- CoFCl (P21/m): rVV10 cell volume per atom 17 Å3/atom
- ZnWN2 (P63/mmc), -1.5% biaxial strain in the (10-10) plane: DFT-PBEsol cell volume per atom 10 Å3/atom
- MnPd8 (I4/mmm): r2SCAN+rVV10 cell volume per atom 15 Å3/atom
- ordered ZrSi0.5Ge0.5O4 (I-4m2): DFT-HSE06 cell volume per atom 11 Å3/atom
- Rh2In3 (P-3m1), at 16 GPa: DFT-HSE06 cell volume per atom 17 Å3/atom
- Ag2CdSnSTe3 (Cm), -3% uniaxial strain along [010]: DFT-PBEsol cell volume per atom 30 Å3/atom
- SrAlZn2Si2 (P-3m1): PET-OMat-S (machine-learned potential) cell volume per atom 20 Å3/atom
- LiC2S2 (C2/m): PET-MAD-S 1.6 (machine-learned potential) cell volume per atom 18 Å3/atom
- HgZn4Te5 (R3m): DFT-HSE06 cell volume per atom 30 Å3/atom
- CaCdSi (F-43m): HSE12s cell volume per atom 25 Å3/atom
- Ga4NPAs2 (Amm2): DFT-r2SCAN cell volume per atom 19 Å3/atom
- CdPbTe2 (R3m): MACE-MPA-0 (machine-learned potential) cell volume per atom 42 Å3/atom
- BaPtSn3 (I4mm): DFT-r2SCAN cell volume per atom 27 Å3/atom
- LiSc2In (Cmcm): r2SCAN+rVV10+SOC cell volume per atom 21 Å3/atom
- LaTiPt2Ga (I-4m2): MS-PBEl cell volume per atom 20 Å3/atom
- LiBaN (P42/mmc): DFT-PBEsol cell volume per atom 20 Å3/atom
- BeSe (P42/mnm), +2% uniaxial strain along [001]: SCAN cell volume per atom 18 Å3/atom
- InCrO2 (R-3m), +1.5% biaxial strain in the (11-20) plane: DFT-HSE06 cell volume per atom 13 Å3/atom
- Zr5Si (R32): DFT-r2SCAN cell volume per atom 21 Å3/atom
- Cs3PS3 (R3m), -1.5% uniaxial strain along [1-100]: DFT-r2SCAN cell volume per atom 34 Å3/atom
- LaScO3 (R3c): DFT-PBEsol cell volume per atom 13 Å3/atom; vs expt.: LaScO3 (Pnma): volume = 13.31 Å³/atom (diffraction)
- In2Al2AsBi3 (P3m1): DFT-r2SCAN cell volume per atom 33 Å3/atom
- LiLuNiSn (F-43m), -1% biaxial strain in the (001) plane: SevenNet-l3i5 (machine-learned potential) cell volume per atom 17 Å3/atom
- ordered LaInTe0.5Se1.5 (Pm): DFT-r2SCAN cell volume per atom 28 Å3/atom